Calculated properties

Formula, Symmetry, System, experiment, Theory, Remark, Result
CrGe53, F-43m, -, -, DFT (r2SCAN), -, D_calc 5.24 g/cc; energy relative to competing phases 34 meV per atom; cohesive energy per atom 3.84 eV atom⁻¹; electronic DOS g(E_F) 0.00 per eV per atom
SrHfSb2, R-3m, -, -, r2SCAN+rVV10, -, ΔH_f -0.93 eV atom⁻¹
YPr7Cs24Sb16O48, P-3m1, -, -, DFT (r2SCAN), -, ΔH_f -2.10 eV atom⁻¹
SnRh3Sc2, P-3m1, -, -, DFT (r2SCAN), -, ΔH_f -0.97 eV atom⁻¹
Zr2Fe3Ge, P63/mmc, (20-23) surface, -, DFT (r2SCAN), -, surface energy per unit area 2.27 J/m2
W7Sr24TeO48, P-1, -, -, r2SCANh, -, ΔH_f -2.93 eV atom⁻¹
Cu4SiP8, I41/a, -, -, DFT (r2SCAN), -, bulk modulus 97 GPa
elpasolite Rb2NaYF6, Fm-3m, -, volume = 17.59 Å³/atom (diffraction), DFT (r2SCAN), -, volume 17.2 A^3/atom
AgPt5Si, P4/mmm, -, -, DFT (PBEsol), -, total magnetic moment per atom 0.00 μ_B/atom
(100)-oriented Ga2Ge2O7 surface, P21/c, -, -, band alignment in G0W0 (on r2SCAN's bands), -, G₀W₀ ionisation potential (IP) 10.59 eV; depth of the G0W0 conduction band minimum below the vacuum level at the most stable surface 5.08 eV
wurtzite CdTe, P63mc, -, -, DD-RSH-CAM with spin-orbit coupling, -, calculated DD-RSH-CAM minimum direct gap minus fundamental gap 0.00 eV
huntite CaMg3C4O12, -, -, -, DFT (r2SCAN), -, bulk modulus 110 GPa
Li4V5O10, P-1, neutral O vacancy, -, r2SCAN+U, -, change in net magnetic moment per vacancy 2 Bohr magnetons
RhSi15C16, Cm, -, -, DFT (r2SCAN), -, volume 10.5 A^3/atom
SnGeO4, Cmmm, -, -, "the study of doping limits (r2SCAN, against HSE06's band edges)", -, "n-type pinning energy below the CBM -1.84 eV; p-type pinning energy relative to the VBM 0.90 eV; min(n-type doping limit below CBM, p-type doping limit above VBM) -1.84 eV"
NbSi7O16, P1, -, -, hybrid DFT (HSE06), -, calculated band-gap energy 2.69 eV
Pd21Mn11, P4/mmm, -, -, DFT (r2SCAN), -, ΔH_f -0.44 eV atom⁻¹
IrMgSi, Pnma, -, -, DFT (r2SCAN), -, ΔH_f -0.76 eV atom⁻¹
(110)-oriented elpasolite FeNaRb2F6 surface, -, -, -, r2SCAN+U, -, ionization potential (IP) 7.07 eV
SnZrCo2, P4/mmm, -, -, DFT (r2SCAN), -, bulk modulus 130 GPa
Ni12Pt3Al, P4/mmm, -, -, DFT (r2SCAN), -, volume 11.7 A^3/atom
(10-17)-oriented Ni3Mg2Si Laves phase surface, -, without spin polarization, -, DFT (r2SCAN), -, surface energy per unit area 1.98 J/m2
(0001)-oriented AlCu2Ba2 surface, R-3m, -, -, RPBE, "on (0001), next to Ba", "activation barrier E_a for dissociating gaseous H2 on the surface, calculated with the RPBE functional 0.334 eV; H2 dissociation TS energy (RPBE) 0.33 eV; RPBE dissociative adsorption energy of H2 (adjacent fragments) -0.84 eV"
RhNiTe4, C2/m, -, -, DFT (r2SCAN), -, bulk modulus 44 GPa
Mn2Sb3O6Cl, P2/c, -, -, r2SCAN+U+rVV10, -, D_calc 5.04 g/cc; energy relative to competing phases -9 meV per atom
Ta5ZrC6, C2/m, -, -, DFT (r2SCAN), -, r²SCAN adsorption energy of H 0.03 eV; r²SCAN adsorption energy of Cl -1.70 eV; difference in adsorption energies (H minus Cl) at the r²SCAN level 1.73 eV
ZrTe, P-6m2, -, -, DFT (r2SCAN), -, D_calc 7.49 g/cc; energy relative to competing phases -27 meV per atom; cohesive energy per atom 5.01 eV atom⁻¹; electronic DOS g(E_F) 0.12 per eV per atom
MoSn7O16, C2, -, -, r2SCANh, -, volume 11.7 A^3/atom
Cu2Ga2Te3S, C2, -, -, hybrid DFT (HSE06), -, calculated band-gap energy 1.45 eV
(121)-oriented Pd4Pr3Ge4 surface, Immm, -, -, DFT (r2SCAN), -, non-dissociative H2O adsorption energy with the r2SCAN functional -0.85 eV
Ca2BN, Cmcm, -, -, DFT (r2SCAN), -, total magnetic moment per atom 0.00 μ_B/atom
rock-salt HfN, Fm-3m, "(100) surface, slab: large", -, DFT (r2SCAN), -, r²SCAN adsorption energy of F -2.873 eV